First-principles data

We ran r2SCAN meta-GGA on half-Heusler NiTiSi and found that its mean atomic volume is 14.2 Å³ per atom. Measurements on NiTiSi (Pnma) find a volume of 13.19 Å³/atom (diffraction).
We ran r2SCAN meta-GGA on NbCuOF4 in C2 and found that its mean atomic volume is 13.9 Å³ per atom.
When Ga5TlHg2Ac2 in P-4m2 is calculated with DFT (PBEsol), the mean atomic volume is 23.0 Å³ per atom.
When PbAu8Si in P-42m is calculated with r2SCAN meta-GGA, the mean atomic volume is 20.3 Å³ per atom.
When Ru2Se3S in R-3 is calculated with r2SCAN+rVV10, the mean atomic volume is 16.9 Å³ per atom.
When CsCrF6 in R-3 is calculated with r2SCAN+rVV10, the mean atomic volume is 15.9 Å³ per atom.
When PdMgCa in Pnma is calculated with r2SCAN meta-GGA, the mean atomic volume is 22.4 Å³ per atom.
When Cu2ThAs2 in P-3m1 is calculated with HSE06 hybrid DFT, the mean atomic volume is 20.0 Å³ per atom.
When Ag2ThP2 in P-3m1 is calculated with r2SCAN meta-GGA, the mean atomic volume is 21.1 Å³ per atom.
When Cs2Si2Te5 in C2/c is calculated with r2SCAN+rVV10, the mean atomic volume is 41.1 Å³ per atom.
We ran r2SCAN meta-GGA on BeSrF4 in Pna2_1 and found that its mean atomic volume is 12.2 Å³ per atom.
We ran r2SCAN+rVV10 on Mg5NaAs in P4/nmm and found that its mean atomic volume is 22.6 Å³ per atom.
When Bi2Au2Ba3 in R3m is calculated with r2SCAN+rVV10, the mean atomic volume is 37.0 Å³ per atom.
We ran r2SCAN meta-GGA on NbSrO3 in P4/mbm and found that its mean atomic volume is 13.1 Å³ per atom. In experiments on NbSrO3 (Pnma), the volume is 13.07 Å³/atom (diffraction).
We ran DFT (PBEsol) on TlAuYLi in F-43m and found that its mean atomic volume is 19.8 Å³ per atom.
When KZn4AsP2 in R-3m is calculated with DFT (PBEsol), the mean atomic volume is 20.1 Å³ per atom.
We ran r2SCAN+rVV10 on LuYSb2 in R-3m and found that its mean atomic volume is 28.6 Å³ per atom.
When Lu2PbI2 in P-3m1 is calculated with optB86b-vdW, the mean atomic volume is 33.8 Å³ per atom.
When PtCs2S2 in Immm is calculated with r2SCAN+rVV10, the mean atomic volume is 28.4 Å³ per atom.
When MoTaTe2 in P-6 is calculated with r2SCAN+rVV10, the mean atomic volume is 27.7 Å³ per atom.
When clinopyroxene ZnCaGe2O6 is calculated with r2SCAN meta-GGA, the mean atomic volume is 11.9 Å³ per atom. When it is measured, the volume is 12.01 Å³/atom (298 K, diffraction).
We ran r2SCAN+rVV10 on CuAlSn2P4 in I-4 and found that its mean atomic volume is 21.8 Å³ per atom.
When RaPdC2N4 in P4/m is calculated with r2SCAN meta-GGA, the mean atomic volume is 16.4 Å³ per atom.
When Bi4PdCaNa2 in P4/nmm is calculated with r2SCAN+rVV10, the mean atomic volume is 26.7 Å³ per atom.
We ran r2SCAN meta-GGA on SrSb2S2 in C2/m and found that its mean atomic volume is 30.7 Å³ per atom.
We ran r2SCAN+rVV10 on BaLaON in Cc and found that its mean atomic volume is 20.0 Å³ per atom.
We ran HSE06 hybrid DFT on Al3Li5Si2As2 in I-4m2 and found that its mean atomic volume is 17.4 Å³ per atom.
When GaSe in C2/m is calculated with r2SCAN+rVV10, the mean atomic volume is 24.7 Å³ per atom. Experimentally, GaSe (P63/mmc) has a volume of 24.13 Å³/atom (diffraction).
We ran r2SCAN+rVV10 on Ba2CrN3 in P-1 and found that its mean atomic volume is 17.7 Å³ per atom.
We ran r2SCAN meta-GGA on CrP4 in C2/c and found that its mean atomic volume is 15.6 Å³ per atom.
We ran r2SCAN meta-GGA on ZnPt3Mg3Ge3 in P3m1 and found that its mean atomic volume is 17.4 Å³ per atom.
When AuF in P6_3/mmc is calculated with r2SCAN meta-GGA, the mean atomic volume is 13.9 Å³ per atom.